| Formula | Space group | Theory | Result | measured |
|---|---|---|---|---|
| monoclinic VMnNi4 | C2/m, monoclinic | r²SCAN | V-3d N(EF) per eV per V atom 1.02; Mn-3d N(EF) per eV per Mn atom 0.55; Ni-3d N(EF) per eV per Ni atom 0.67 | - |
| trigonal TiNi3Zn2 | P-3m1, trigonal | r²SCAN | D(EF) 0.53 per eV per atom | - |
| monoclinic CuZn(OH)3Cl | P21/m, monoclinic | r2SCAN+rVV10 shifted to the HSE06 gap | absorption threshold for vertical transitions at α = 1 μm⁻¹ 4.46 eV; calculated absorption threshold measured from the band-gap energy 0.42 eV; absorption threshold for vertical transitions at α = 10 μm⁻¹ 4.53 eV; direct optical absorption coefficient α at λ = 589 nm 0.00 per μm; theoretical maximum power conversion efficiency of a 0.5 μm thick solar cell from direct absorption 0.0 % | - |
| orthorhombic CaMn2O2(PO4)2 | Fddd, orthorhombic | r2SCAN+U | number of 3d electrons per manganese atom in filled states 4.8; occupied Mn 3d band center relative to the valence band maximum -4.61 eV; number of 3p electrons per phosphorus atom in filled states 1.0; occupied P 3p band center relative to the valence band maximum -6.88 eV; number of 2p electrons per oxygen atom in filled states 5.0; occupied O 2p band center relative to the valence band maximum -4.25 eV | - |
| La2TiZnAs2O2 | P-4m2 | r²SCAN | largest on-site spin moment (sphere-integrated) 0.70 μ_B | - |
| orthorhombic Ti3Nb2Mn3 | Immm, orthorhombic | r²SCAN | first-neighbor distance r(Ti–Mn) 2.58 Å; minimum Nb–Nb interatomic distance 2.70 Å | - |
| rhombohedral Mg2Au4ZnSn | R-3m, rhombohedral | r²SCAN | number of 5p electrons per tin atom in filled states 3.4; centre of gravity of the occupied Sn 5p states with respect to the Fermi energy -3.80 eV | - |
| orthorhombic K2S3 | Cmc21, orthorhombic | r2SCAN+rVV10 | number of 3p electrons per potassium atom in filled states 6.0; occupied K 3p band center relative to the valence band maximum -13.61 eV; number of 3p electrons per sulfur atom in filled states 4.6; occupied S 3p band center relative to the valence band maximum -2.85 eV | - |
| tetragonal Ba2Mn3As2O2 | I4/mmm, tetragonal | r²SCAN | net magnetic moment μ 0.0 μB per atom | - |
| tetragonal Zn2GeSiAs4 | I-42m, tetragonal | r²SCAN | As quadrupolar coupling magnitude 152 MHz; highest nuclear quadrupole resonance frequency of arsenic 82.5 MHz | - |
| Ba3Zn2Ge2 | C2/m | r²SCAN | mean imaginary dielectric constant ε₂ due to interband transitions at wavelengths of 800 to 2500 nm 17 | - |
| matlockite-type SrClF | - | r²SCAN | elastic stiffness C11 94.6 GPa; elastic stiffness C12 28.7 GPa; elastic stiffness C13 41.9 GPa; elastic stiffness C33 75.3 GPa; elastic stiffness C44 29.7 GPa; elastic stiffness C66 31.5 GPa | C11 = 93.8 GPa (ultrasonic and Brillouin scattering), C12 = 29.6 GPa (ultrasonic and Brillouin scattering), C33 = 76.8 GPa (ultrasonic and Brillouin scattering), C44 = 28.7 GPa (ultrasonic and Brillouin scattering), C66 = 31.5 GPa (ultrasonic and Brillouin scattering) |
| monoclinic Na2UPuTe4 | P2/m, monoclinic | r2SCAN+rVV10 | charge-current spin polarization Pj 100 % | - |
| orthorhombic CdZnO2 | Pmn21, orthorhombic | r²SCAN | number of 4d electrons per cadmium atom in filled states 9.9; occupied Cd 4d band center relative to the valence band maximum -6.85 eV; number of 3d electrons per zinc atom in filled states 9.9; occupied Zn 3d band center relative to the valence band maximum -4.52 eV; number of 2p electrons per oxygen atom in filled states 5.4; occupied O 2p band center relative to the valence band maximum -2.54 eV | - |
| tetragonal Zr3FePd12 | P4/mmm, tetragonal | r²SCAN | average Bader volume per Zr atom 12.4 Å3; average Bader volume per Fe atom 11.3 Å3; average Bader volume per Pd atom 16.8 Å3 | - |
| monoclinic VF3 | P21/c, monoclinic | r2SCAN+U shifted to the HSE06 gap | static refractive index n(0) 1.62; high-frequency dielectric constant 2.63; real part of the complex refractive index at 589 nm 1.68; zero-frequency electronic birefringence Δn(0) 0.022; birefringence Δn at 589 nm 0.025; Abbe number Vd 11 | VF3 (R-3c): refractive index = 1.544 (at 589 nm, along c) |
| monoclinic MgRhSn3 | C2/m, monoclinic | r²SCAN | CIE 1976 lightness 81; CIELAB a* 1; CIELAB b* 0.00; colour coordinate C* (CIELAB) 1 | - |
| V10Ge6B | P-31m | r²SCAN | bulk modulus 172 GPa | - |
| K3CdNi2F9 | P-3m1 | r2SCAN+U | net magnetic moment μ 0.0 μB per atom | - |
| orthorhombic Hg3Te2S | Imm2, orthorhombic | r2SCAN+rVV10 | bulk modulus 48 GPa | - |
| trigonal RbKAu2Te2 | P-3m1, trigonal | r2SCAN+rVV10 | wavelength of the dip in reflectivity 660 nm; reflectivity at the bottom of the spectral dip 23 % | - |
| orthorhombic Fr4AgBr3 | Cmmm, orthorhombic | r2SCAN+rVV10 shifted to the HSE06 gap | static refractive index n(0) 1.85; high-frequency dielectric constant 3.42; real part of the complex refractive index at 589 nm 2.03; zero-frequency electronic birefringence Δn(0) 0.016; birefringence Δn at 589 nm 0.091; absorption threshold for vertical transitions at α = 1 μm⁻¹ 2.64 eV | - |
| orthorhombic LaZn2Sb2 | Cmcm, orthorhombic | r²SCAN | volume per atom 24 Å³/atom | - |
| trigonal CaHf(PO4)2 | P-3m1, trigonal | r²SCAN | in-plane (ab) electron effective mass 0.65 m0; c-axis electron effective mass 0.90 m0 | - |
| tetragonal Rb2MgAt4 | I4/mmm, tetragonal | r2SCAN+rVV10 shifted to the HSE06 gap | absorption threshold for vertical transitions at α = 1 μm⁻¹ 2.95 eV; calculated absorption threshold measured from the band-gap energy 0.33 eV; absorption threshold for vertical transitions at α = 10 μm⁻¹ 4.22 eV; direct optical absorption coefficient α at λ = 589 nm 0.00 per μm; theoretical maximum power conversion efficiency of a 0.5 μm thick solar cell from direct absorption 4.5 % | - |
| orthorhombic Sr3In9Ge2 | Immm, orthorhombic | r²SCAN | imaginary part of the interband dielectric function at 0.5 eV 119; imaginary part of the interband dielectric function at 0.75 eV 68; imaginary part of the interband dielectric function at 1 eV 42; imaginary part of the interband dielectric function at 1.25 eV 37; imaginary part of the interband dielectric function at 1.5 eV 28; imaginary part of the interband dielectric function at 2 eV 23 | - |
| tetragonal Fe2RhPt4Cu | P4mm, tetragonal | r²SCAN | volume per atom 14 Å³/atom | - |
| monoclinic Na2SbAsTe4 | P2/m, monoclinic | r2SCAN+rVV10 | average Bader volume per Na atom 10.3 Å3; average Bader volume per Sb atom 24.4 Å3; average Bader volume per As atom 20.5 Å3; average Bader volume per Te atom 43.0 Å3 | - |
| Sr2Pd6SiB | R-3m | r²SCAN | Pd quadrupolar coupling magnitude 127 MHz; highest nuclear quadrupole resonance frequency of palladium 37.7 MHz; Vzz at the Si nucleus -6.05 ×10²¹ V/m²; EFG asymmetry parameter η at the Si site 0.00; Vzz at the B nucleus 0.13 ×10²¹ V/m²; EFG asymmetry parameter η at the B site 0.00 | - |
| Cr4AsP3 | Pmm2 | r²SCAN | (ρλ)_max (worst transport axis) 49.5 ×10⁻¹⁶ Ω m² | - |
| rhombohedral CsAcSe2 | R-3m, rhombohedral | r2SCAN+rVV10 shifted to the HSE06 gap | no(589 nm) 2.29; refractive index along the c axis at 589 nm 2.20 | - |
| tetragonal Tl2InPaF8 | I-4m2, tetragonal | r2SCAN shifted to the HSE06 gap | static refractive index n(0) 1.80; high-frequency dielectric constant 3.25; real part of the complex refractive index at 589 nm 1.86; zero-frequency electronic birefringence Δn(0) 0.008; birefringence Δn at 589 nm 0.014; Abbe number Vd 17 | - |